- InAlO3 (Pm-3m): MACE-MPA-0 (machine-learned potential) (remark: without LO-TO splitting) highest Γ-point phonon frequency 682 cm^-1
- InGaAlSb3 (P3m1), +2.25% uniaxial strain along [1-100]: GGA-PBEsol mean transverse normal strain -0.579 %
- MgScAlO4 (R3m): GGA-PBEsol a-axis length 3.242 angstrom, c 24.84 angstrom, mass per unit volume 3.531 g cm⁻³, average nearest-neighbor distance 1.929 angstrom, shortest Al–neighbor distance in the first coordination shell 1.853 angstrom, distance from Al to its farthest first-shell neighbor 1.872 angstrom
- MgZnO2 (Fd-3m): r²SCAN relative energy vs. R-3m ordering -0.136 meV/atom
- In2GaAl2N5 (R3m), +2.4% biaxial strain parallel to (0001): GGA-PBEsol volume 13.0 A^3/atom
- AgNiTaO4 (P4_322): r²SCAN magnetization M 0.00 μB/atom
- cubic LN: LAK wavenumber of the lowest-lying optical phonon at the Brillouin zone centre (negative if imaginary) -237.7 cm^-1
- Sr2ZrTiO6 (I4/m), +3% biaxial strain in (110), no Poisson relaxation: GGA-PBE (remark: doubtful) hole conductivity effective mass (directional harmonic mean) 1.954 m_e, elastic strain energy 26.32 meV/atom
- AgIn2Sn2 (I4/mmm), +2% axial strain along [110] at fixed cross-section: GGA-PBEsol average nearest-neighbor distance 3.124 angstrom, shortest In–neighbor distance in the first coordination shell 3.277 angstrom, distance from In to its farthest first-shell neighbor 3.422 angstrom
- SrMg2N2 (P4mm), -1% uniaxial strain along [100]: GGA-PBEsol calculated E_gap 1.18 eV
- ZnN2O6 (Pa-3): GGA-PBEsol a-axis length 7.495 angstrom, mass per unit volume 2.988 g cm⁻³, average nearest-neighbor distance 1.354 angstrom, shortest N–neighbor distance in the first coordination shell 1.259 angstrom, distance from N to its farthest first-shell neighbor 1.259 angstrom
- Sn2SeO3 (R-3m): r²SCAN c33 172.6 GPa, c44 50.70 GPa, Poisson's ratio (Hill) 0.262, speed of sound (longitudinal, polycrystalline) 5.001 km/s, v_t (polycrystal) 2.841 km/s, Debye temperature derived from elastic moduli 365.0 K
- cubic strontium zirconium oxide: GGA-PBEsol a-axis length 4.134 angstrom, mass per unit volume 5.333 g cm⁻³, average nearest-neighbor distance 2.238 angstrom; vs lab value: a = 4.154 Å (cubic perovskite, high-temperature phase, stable above 1360 K), density = 5.48 g/cm³ (cubic perovskite, pycnometry)
- W2MoN3 (R3): PET-MAD-S 1.6 (machine-learned potential) volume 11.8 A^3/atom
- Ba2MnOF6 (Cc): PBE+U volume 15.5 A^3/atom
- ZrTi2Ni2Si3 (Pm): vdW-DF D(E) averaged from about 0.2 eV below to about 0.2 eV above E_F 1.040 states/eV per atom
- rock-salt NaF (Fm-3m), at 3 GPa: GGA-PBEsol calculated minimum direct band gap 6.638 eV; vs lab value: NaF (Fm-3m) at ambient pressure: band gap = 11.5 eV
- yttrium nickel borocarbide (I4/mmm): GGA-PBEsol volume 10.6 A^3/atom
- TaMoS4 (P-6m2), -1% biaxial strain parallel to (0001): PBE+D3(BJ) volume 17.7 A^3/atom
- Ba2ZrPbO6 (P4/mmm): GGA-PBE G_H 74.88 GPa, aggregate Young's modulus Y (VRH) 187.8 GPa, c11 225.2 GPa, c12 86.86 GPa, c13 69.16 GPa
- indium orthoniobate (P-4m2): MACE-MPA-0 (machine-learned potential) volume 11.7 A^3/atom; vs lab value: InNbO4 (P2/c): volume = 11.96 Å³/atom (diffraction)
- tetragonal lead titanium oxide: PET-OMAD-S (machine-learned potential) G_H 42.77 GPa, aggregate Young's modulus Y (VRH) 107.9 GPa, total-energy difference E − E_R3m -4.31 meV/atom, Poisson's ratio (Hill) 0.262, speed of sound (longitudinal, polycrystalline) 4.080 km/s, v_t (polycrystal) 2.318 km/s; vs lab value: Young's modulus = 81 GPa (298 K), Poisson's ratio = 0.2 (tetragonal perovskite)
- BaSrCa2Ti4O12 (I4/mmm), +1% biaxial strain in the (001) plane: GGA-PBE effective mass of electrons 0.60 m_e
- Y2ScAlO6 (P4/mmm): MACE-MPA-0 (machine-learned potential) volume 11.6 A^3/atom
- HfTi3C2N2 (Pmm2), ε_[010] = +3%, uniaxial: GFN1-xTB (tight binding) elastic strain energy 9.731 meV/atom, uniaxial stress σ (positive in tension) 9.403 GPa
- Ge5SiN8 (R-3m), +2.25% biaxial strain in the (11-20) plane: HSE06@PBE calculated minimum direct band gap 2.702 eV
- CuGaSeTe (P-3m1): LDA volume 24.1 A^3/atom
- MoP (P-6m2), -0.8% uniaxial strain along [0001]: GGA-PBEsol volume 14.3 A^3/atom; vs lab value: unstrained MoP (P-6m2): volume = 14.35 Å³/atom (diffraction)
- WSSe (P6_3mc), at the lattice parameters of ReSSe: PBE+D3(BJ) average nearest-neighbor distance 2.436 angstrom, ⟨d_NN⟩ (W site, 6-fold coordination) 2.457 angstrom
- SrIr2 (Fd-3m): GGA-PBE E_form -0.26 eV/atom
- EuAl4 (I4/mmm): GGA-PBEsol (remark: doubtful) electron spin polarization in an energy window around E_F 29.97 %
- MoWP2Cl2 (P-6m2): LDA D(E) averaged from about 0.2 eV below to about 0.2 eV above E_F 0.734 states/eV per atom